First-principles data

| crystal | symmetry | case | theory | result | measured |
|---|---|---|---|---|---|
| rhombohedral Zr$_6$CI$_{12}$ | R$\bar{3}$, #148 | - | Boltzmann equation in r2SCAN | coherence fraction κ$_C$/(κ$_P$ + κ$_C$) at 300 K from r2SCAN BTE calculations 12.33 %; maximum-to-minimum directional phonon thermal conductivity ratio at 300 K from the r²SCAN functional 1.5; κ$_{lat}$ along the lowest-conductivity axis (T = 300 K, r²SCAN) 0.37 W/(m·K); mean relative phonon linewidth at 300 K (r2SCAN) 1.8 %; Tr(κ$_L$)/3 at 300 K from DFT (r2SCAN) and the Boltzmann transport equation 0.49 W/(m·K) | - |
| icosahedral boron arsenide (B$_6$As) | - | temperature: 300 | hybrid DFT (HSE06) | lattice thermal conductivity along the c axis at 300 K (BTE, HSE06) 132.22 W/(m·K) | thermal conductivity = 1.2 W/(cm K) (single crystal, 298 K) |
| monoclinic TaAlO$_4$ | C2/m, #12 | - | DFT (PBEsol) | formation energy -2.99 eV atom⁻¹ | - |
| orthorhombic SnTiSb | Fddd, #70 | - | DFT (r2SCAN) | total magnetic moment per atom 0.00 μB/atom | - |
| tetragonal NiAg$_2$F$_6$ | P4$_2$/mnm, #136 | - | DFT (r2SCAN) | formation energy -1.61 eV atom⁻¹ | - |
| rhombohedral IrCa$_4$O$_6$ | R$\bar{3}$c, #167 | - | DFT (r2SCAN) | cell volume per atom 12.7 A^3/atom | volume = 12.59 Å³/atom (293 K, diffraction) |
| triclinic Na<sub>6</sub>O<sub>24</sub>ScSi<sub>6</sub>Ta<sub>3</sub> | P1, triclinic | - | DD-r2SCANH with spin-orbit coupling | DD-r2SCANH minimum direct gap minus fundamental gap 0.00 eV | - |
| Sr2SiS4 | P21 | - | r2SCAN+rVV10 | bulk elastic modulus 39 GPa | - |
| cubic Zn$_4$SeS$_3$ | P$\bar{4}$3m, #215 | - | r2SCAN+rVV10 | bulk elastic modulus 78 GPa | - |
| NbNi2Te3 | P21/m | (10-1) surface, no spin | r2SCAN+rVV10 | surface energy per unit area 0.20 J m-2 | - |
| orthorhombic ScZnCsTe$_3$ | Cmcm, #63 | - | r2SCAN+rVV10 | shear modulus 17 GPa; Young's modulus of elasticity 41 GPa | - |
| trigonal O<sub>6</sub>SrTeV | #149 | - | DFT (r2SCAN) | total magnetic moment per atom 0.00 μB/atom | - |